First-principles data

With SG4, we obtain for Ca2SnO4 in Fddd a volume per atom of 15.2 Å^3/atom. In experiments on Ca2SnO4 (Pbam), the volume is 13.02 Å³/atom (diffraction).
With DFT-HSE06, we obtain for CsSrP in P4/nmm (cell parameters taken from CsCaP) a calculated energy band gap of 2.23 eV.
Calculations on HfTiGe2O8 in I-4 (+1.6% biaxial strain in the (001) plane) with vdW-DF2 yield a median energy of optical excitations of 5.842 eV, an elastic strain energy of 6.565 meV/atom and an average of the two in-plane principal stresses (tension taken as positive) of 6.216 GPa.
Calculations on Sc4RuAg3 in P4/mmm with DFT-r2SCAN yield an elastic constant C33 of 119.8 GPa, an elastic constant C44 of 44.18 GPa, a Poisson's ratio from the Hill-averaged bulk and shear moduli of 0.330, a longitudinal sound speed in the polycrystalline material of 4.774 km/s, a S-wave velocity of the polycrystalline material of 2.403 km/s and a Debye temperature ΘD from the average sound velocity of 300.5 K.